Experimentally, CaSnO3 (Pnma) has a volume of 12.42 Å³/atom (diffraction). With RPBE, we obtain for orthorhombic CaSnO3 a volume per atom of 13.2 Å3/atom.

Calculations on Mo2C [Pbcn] with DFT (PBEsol) yield a volume per atom of 12.2 Å3/atom.